First-principles data

Compound; Space group; System; Theory; Remark; Result; lab value
Si2N2O; Cmc21; -; MACE-MPA-0 (machine-learned potential); -; V/N 12.2 A^3/atom; volume = 11.76 Å³/atom (diffraction)
Ta6NbC7; Immm; -0.5% biaxial strain in the (001) plane; MACE-MPA-0 (machine-learned potential); -; "strain energy Es 1.244 meV atom⁻¹; mean in-plane stress (negative in compression) -3.584 GPa"; -
ordered CrSe0.5Te0.5; #38; -; r2SCAN; -; net spin moment 0.00 μ_B/atom; -
Mo3InSe3; #176; biaxially strained by -2% in the (0001) plane; PET-OMat-S (machine-learned potential); -; V/N 22.1 A^3/atom; -
Zr4AlSn; #187; -; rSCAN; -; DOS within ~0.2 eV of EF 0.777 states/eV per atom; -
SnBi2Te4; -; 2D sheet; PBEsol; -; calculated minimum direct band gap 0.873 eV; -
ordered Hf0.5Ti0.5Si; #26; -1% uniaxial strain parallel to [010]; MACE-MPA-0 (machine-learned potential); -; V/N 15.9 A^3/atom; -
ordered Hf0.5Zr0.5N; #164; -; r2SCAN; doubtful: it includes the strain energy of another functional's geometry; energy relative to the P-6m2 ordering with 25% unlike pairs 0.009 meV atom⁻¹; -
ordered Ga0.5Al0.5As; #156; -; GW (G0W0@PBE); -; calculated minimum direct band gap 1.305 eV; -
cubic strontium fluoride; -; -; PBE+SOC; -; calculated electronic band gap 7.06 eV; -
Pt2Si3; #194; biaxially strained by +0.8% in the (0001) plane; PET-MAD-S 1.6 (machine-learned potential); -; "strain energy Es 1.630 meV atom⁻¹; mean in-plane stress (negative in compression) 2.017 GPa"; -
In2AgCuCl8; P-4; -; SevenNet-l3i5 (machine-learned potential); doubtful: it relaxed to a cell whose proportions differ from the given one's by over 8%; bulk modulus B 6 GPa; -